Computed values

1. CuAl7 in P4/mmm, No. 123, same cell size and shape as AgAl7: PBEsol calculated band gap Eg 0.00 eV
2. Sr2HgO2Cl2 in C2/m, No. 12, +0.5% isotropic strain within the (001) plane: HSE06 calculated band gap Eg 4.95 eV
3. MgZn4Se2Te3 in R3m, No. 160, same cell size and shape as MgCd4Se2Te3: r2SCAN calculated band gap Eg 0.60 eV
4. Cs2AlGaF8 in I4/mmm, No. 139: DD-PBE0 calculated band gap Eg 11.76 eV
5. NbGeP in P4/nmm, No. 129: HSE06 calculated band gap Eg 0.00 eV
6. AgCuAl2O4 in P-6m2, No. 187, -0.5% isotropic strain within the (0001) plane: HSE06 calculated band gap Eg 2.47 eV
7. BaZrF6 in Cmme: mBEEF calculated band gap Eg 7.23 eV
8. Cs3TlF4 in R3m, No. 160, +2% isotropic strain within the (0001) plane: HSE06 calculated band gap Eg 5.20 eV
9. YAl2ScO6 in P1, No. 1: M08-HX calculated band gap Eg 8.35 eV
10. B20 RuGe in P213, No. 198, -1% uniaxial deformation along [001]: HSE06 (remark: doubtful) calculated band gap Eg 0.52 eV; vs lab value: unstrained RuGe (B20 cubic, P213): band gap 0.15 eV (ceramic, electrical resistivity)
11. ScYO2 in R-3m, No. 166: r2SCAN calculated band gap Eg 0.00 eV
12. TaVCu6Zn4 in I4/mmm, No. 139, shear strain of +3.6% between the [110] and [001] directions: HISS (remark: doubtful: it relaxed to a cell whose proportions differ from the given one's by over 8%) calculated band gap Eg 0.00 eV